In the lab, unstrained ZrSe2 (P-3m1) shows a smallest direct gap of 1.61 eV. ZrSe2 [P21/m] (on the lattice of ZrS2) was studied in HISS, where its calculated smallest direct gap equals 1.498 eV.

In2Ga3Sb2As3 [Imm2] was studied in hybrid DFT (HSE06), where its energy of formation equals -0.30 eV per atom.

Within MACE-MPA-0 (machine-learned potential), orthorhombic MgScTiCSn [Pmmm, no. 47] (remark: without LO-TO splitting) is found to have a top optical phonon of 462 cm⁻¹.

In experiments on BaBiO3 (R-3), the volume is 16.58 Å³/atom (diffraction). Within hybrid DFT (HSE06), rhombohedral barium bismuthate is found to have a volume of 16.4 Å³ per atom.

Within rev-vdW-DF2, trigonal Hf2TiSe3Te3 [P3m1, no. 156] (at 0.5 GPa) is found to have a density of states within about 0.2 eV of the Fermi level of 0.285 states/eV per atom.

Within hybrid DFT (HSE06), tetragonal Si3GeSn2 [I-4m2, no. 119] ((001) plane strained biaxially by +3%, remaining dimensions unchanged) is found to have a calculated band gap of 0.54 eV.

Within Stillinger-Weber (force field), rhombohedral Cd2Hg2ZnSe5 [R3m, no. 160] is found to have a shear modulus (Hill average) of 24.36 GPa, a Young's modulus (Hill average) of 63.71 GPa, an elastic constant C11 of 95.28 GPa, an elastic constant C12 of 39.79 GPa, an elastic constant C13 of 34.52 GPa and an elastic constant C33 of 89.55 GPa.

Within MS-PBEl, tetragonal Rh3Al [I4/mmm, no. 139] is found to have a density of states within about 0.2 eV of the Fermi level of 0.627 states/eV per atom and a mean Fermi velocity of 2.692 10⁵ m/s.